Crystal & Symmetry & Case & Theory & Energy of formation [eV/atom] & measured \\
\hline
half-Heusler GdPdBi & - & - & AM05 & -0.9 & - \\
β-silver iodide & - & - & optB86b-vdW & -0.2 & formation enthalpy -62 kJ/mol, or -0.321 eV/atom (hexagonal, 298 K) \\
fluorite urania & - & - & HSE06 & -3.8 & formation enthalpy -1085 kJ/mol, or -3.7484 eV/atom (uraninite, 298.15 K, combustion calorimetry) \\
CsCl-type cesium iodide & Pm-3m, no. 221 & structure relaxed with r2SCAN+rVV10 & RPA & -1.8 & formation enthalpy -346.6 kJ/mol (298 K) \\
bromellite (beryllium oxide) & - & - & RPBE & -2.6 & formation enthalpy -599 kJ/mol (298 K) \\
monoclinic nickel phosphorus trisulfide (NiPS3) & C2/m, no. 12 & - & LDA & -0.3 & - \\
CrOCl & Pmmn & - & vdW-DF3-opt2 & -1.7 & formation enthalpy -139 kcal/mol \\
RbTi2(PO4)3 & R-3c & - & r²SCANh & -2.8 & - \\
pyrite cobalt disulfide & - & - & PBE & -0.4 & formation enthalpy -153.1 kJ/mol (298 K) \\
tetragonal NaYTe4O10 & P4_2/nbc, no. 133 & - & RPBE & -1.4 & - \\
cubic ScNi & Pm-3m, no. 221 & - & revPBE & -0.5 & formation enthalpy -89.3 kJ/mol (give or take 0.024, by direct synthesis calorimetry) \\
forsterite (magnesium orthosilicate) & - & - & HSE06 & -2.9 & formation enthalpy -2172 kJ/mol (orthorhombic, 298 K) \\
triclinic Pb2V2O5(SeO3)2 & P-1, no. 2 & - & MS2 & -1.6 & - \\
CsCuZrS3 & Cmcm & - & optB86b-vdW & -1.4 & - \\
orthorhombic CsLu7S11 & Cmce, no. 64 & - & SCAN & -2.3 & - \\
half-Heusler HfPtSn & - & - & LDA & -1.0 & - \\